First-principles data

corundum-type Mg4Nb2O9 by r2SCAN, of the electrons alone, at long wavelengths → optical birefringence 0.019, index of refraction 1.949
m-HfO2 by HSE06, of the electrons alone, at long wavelengths → optical birefringence 0.074, index of refraction 2.063; vs experiment: HfO2 (monoclinic, P21/c): refractive index 2.01 (film, at 550 nm, spectroscopic ellipsometry)
orthorhombic LaGaO3 by HSE06, of the electrons alone, at long wavelengths → optical birefringence 0.030, index of refraction 2.086
monoclinic InVO4 (C2/m) by HSE06, of the electrons alone, at long wavelengths → optical birefringence 0.008, index of refraction 1.906
A-La2O3 by HSE06, of the electrons alone, at long wavelengths → optical birefringence 0.028, index of refraction 2.040; vs experiment: refractive index 2.03 (at 589 nm)
MoAs2O7 (No. 14) by r2SCAN, of the electrons alone, at long wavelengths → optical birefringence 0.130, index of refraction 1.879
Gd3YO6 (No. 148) by HSE06, on the structure from r2SCAN, of the electrons alone, at long wavelengths → optical birefringence 0.015, index of refraction 1.920
willemite-type Zn2GeO4 by HSE06, of the electrons alone, at long wavelengths → optical birefringence 0.032, index of refraction 1.745; vs experiment: refractive index 1.769 (hexagonal, at 589 nm, in the basal plane)
Ti3SnO8 (No. 65) by r2SCAN, of the electrons alone, at long wavelengths → optical birefringence 0.227, index of refraction 2.468
Zr3SnO8 (No. 215) by r2SCAN, of the electrons alone, at long wavelengths → optical birefringence 0.000, index of refraction 2.237
Gd2WO6 (No. 19) by HSE06, on the structure from r2SCAN, of the electrons alone, at long wavelengths → optical birefringence 0.029, index of refraction 2.041
Cd2SnO4 (No. 55) by r2SCAN, of the electrons alone, at long wavelengths → optical birefringence 0.018, index of refraction 2.174
o-YMnO3 by HSE06, on the structure from r2SCAN, of the electrons alone, at long wavelengths → optical birefringence 0.091, index of refraction 2.209; vs experiment: YMnO3 (hexagonal, P63cm): refractive index 4 (far infrared, 15 to 50 cm-1, far-infrared transmission)
tetragonal BaMoO4 by r2SCAN, of the electrons alone, at long wavelengths → optical birefringence 0.007, index of refraction 1.837
BaNiTeO6 (P312) by r2SCAN+U, of the electrons alone, at long wavelengths → optical birefringence 0.442, index of refraction 2.161
BiAuO2 (No. 11) by r2SCAN, of the electrons alone, at long wavelengths → optical birefringence 0.185, index of refraction 2.588